Task: estimate the DFT-PBEsol result for CaCdSi (P6₃/mmc).
Answer: density 4.46 g/cm³ and states at Fermi level 0.15 per eV per atom

Q: What does r2SCAN+rVV10 give for CeSbH (P6₃/mmc)?
A: The density is 7.24 g/cm³, the energy above competing phases is 51 meV/atom and the cohesive energy is 4.02 eV/atom.

Task: estimate the PET-MAD corrected by r2SCAN+U, by classical dynamics result for YCoO3 (P21/m) (element: O, temperature: 1200, vacancies: 2).
Answer: log ionic conductivity of O (or its upper limit) at 1200 K with 2% of its sites empty -0.77 log₁₀ of S/cm and activation energy of O's diffusion with 2% of its sites empty, in dynamics under a potential corrected by DFT 0.56 eV

Q: What does VASP (PBEsol) give for Ta Σ3(112) GB + B?
A: The boundary energy is -0.213 J/m², the segregation energy is -0.691 eV per solute, the segregation energy of the least bound solute is -0.691 eV and the boundary expansion is 0.308 Å.

Task: estimate the VASP (PBEsol) result for 4H-SiC co-doped with Al (10^19.95 cm⁻³) and Ge (10^19.8 cm⁻³) and grown at 2200 °C with an anion share of 0.9 (remark: in holes, at the solubility limit).
Answer: log10 of the doping limit per cm³ 20.69

Q: What does DFT-r2SCAN give for Na₂ZnO₂ (Pbcn)?
A: The density is 3.68 g/cm³, the energy above competing phases is -2 meV/atom and the cohesive energy is 3.40 eV/atom.

Task: estimate the DFT code (rVV10) result for framework Zr in STF-type SiO₂ (2 Ge).
Answer: binding of H2O 78.7 kJ/mol, density 1.92 g/cm³ and largest sphere that passes 4.6 Å

Q: What does DFT-r2SCAN give for Ni2B (I4/mcm)?
A: The density is 8.32 g/cm³, the energy above competing phases is -20 meV/atom, the cohesive energy is 5.45 eV/atom and the states at Fermi level is 0.57 per eV per atom.
In experiments on Ni2B (I4/mcm), the density is 8.03 g/cm³ (X-ray).

Q: What does DFT-PBE give for HgCo₂S₂ (I4/mmm) (no spin)?
A: The volume is 22.4 Å³ per atom.

Q: What does VASP (r2SCAN) give for As-doped Si (1×10¹³ cm⁻³) under +0.08% strain?
A: The binding energy is 38.1 meV, the rms radius is 2.83 nm and the freeze-out temperature is 41.3 K.

Q: What does DFT (LDA) give for AlRh2V3O12 (Cmcm)?
A: The calculated band gap is 0.59 eV.

Task: estimate the DFT-r2SCAN result for HfHg₂B (P-3m1).
Answer: energy of formation -0.40 eV per atom

Q: What does our DFT code (PBE, five facets) give for the NiAl (B₂) structure at a richness in aluminum of 0?
A: The mean surface energy is 1.57 J/m², the share of the leading facets is 99.6 % and the mean surface stress is 2.97 N/m.

Q: What does DFT-HSE06 give for BaZrO3 (R-3)?
A: The calculated least direct gap is 5.99 eV.
Experimentally, BaZrO3 (cubic perovskite, Pm-3m) has a smallest direct gap of 5.3 eV (Γ-Γ).

Q: What does DFT-r2SCAN give for an Oᵢ center in Ba₂CuO₃ (Immm)?
A: The binding energy of one added O atom is 1.08 eV, the volume that one added O atom takes up is 10.3 Å³, the change of the cell's net moment with one O atom added is 0.00 μB and the size of the change of volume on adding one O atom is 10.3 Å³.

Task: estimate the HSE06+D3 result for TlOBr (Pmmn).
Answer: calculated least direct gap 1.91 eV, density 7.52 g/cm³ and energy above competing phases 15 meV/atom

Q: What does our DFT code (PBEsol) give for Cu: the Cu(111) surface with 1 Cl, 2 Cu and 1 S added, structure 7a96c7?
A: The energy from the start is -0.89 eV.

Task: estimate the DFT-r2SCAN result for Ba₂NiSi (Cmcm).
Answer: energy of formation -0.26 eV per atom

Task: estimate the DFT code (PBE) result for AlInAs2 on InAs at +0% strain, cation first, with Ge–Ge pairs (remark: positive if it keeps its carrier in the second material).
Answer: valence band offset 0.360 eV and conduction band offset 0.287 eV

Task: estimate the DFT-r2SCAN result for PrAlGe (I41md).
Answer: volume 22.6 Å³ per atom
Experiment gives PrAlGe (I41md) a volume of 22.07 Å³/atom (diffraction).

Task: estimate the optB86b-vdW result for BiICl₂ (C2/m).
Answer: energy of formation -0.91 eV per atom

Task: estimate the DFT-r2SCAN result for Sr2PtH6 (Cmce).
Answer: calculated least direct gap 1.57 eV

Task: estimate the DFT-r2SCAN result for Rb2C2O4 (Pbam).
Answer: hole self-trapping energy 1.30 eV and depth of the self-trapped hole's level 3.28 eV

Q: What does DFT-r2SCAN give for trisodium phosphate (P2₁)?
A: The density is 2.70 g/cm³, the energy above competing phases is 15 meV/atom and the cohesive energy is 4.60 eV/atom.
Measurements on Na3PO4 (P-421c) find a cohesive energy of 3550.7 kJ/mol, or 4.6 eV per atom (enthalpy of atomisation at 298 K).

Task: estimate the DFT-PBE result for CaB2 (P6/mmm).
Answer: volume 12.2 Å³ per atom

Q: What does r2SCAN+U give for KMnO3 (P4mm) (remark: the magnetic order is undecided)?
A: The largest atomic moment is 2.08 μB, the magnetisation is 0.49 T, the size of the spin polarisation at Fermi level is 13 % and the lead of parallel spins over the best other order is 0.0 meV per magnetic atom.

Task: estimate the r2SCANh result for Ag3NbTe4 (P-43m).
Answer: net moment 0.00 μB per atom

Task: estimate the DFT code (r2SCAN) result for lithium-doped SnO with a dopant concentration of 10^19.6 cm⁻³, grown at 700 °C with anion share 1 and a hydrogen partial pressure of 10^0 bar (remark: hydrogen from H2 or its compound with the anion, whichever gives it the lower chemical potential).
Answer: log10 of the holes per cm³ 19.62, log10 of the compensating charge per cm³ 12.24 and supersaturation -0.204 eV

Task: estimate the DFT-PBEsol result for tricopper silicide (Pmmn).
Answer: energy of formation -0.12 eV per atom
Experiment gives Cu3Si (phase not stated) a formation enthalpy of -0.0352 eV/atom.

Task: estimate the DFT-r2SCAN result for Pd8Zn2P (P4/mmm).
Answer: net moment 0.00 μB per atom

Q: What does r2SCAN+rVV10 give for CsCl-type TiZn?
A: The energy of formation is -0.23 eV per atom.

Q: What does PET-MAD, on a structure that it relaxed and DFT didn't give for BaLa₂Al₂Si₂(0 0 1) (Immm)?
A: The adsorption energy of N by a learned potential, which relaxed the structure is -1.74 eV.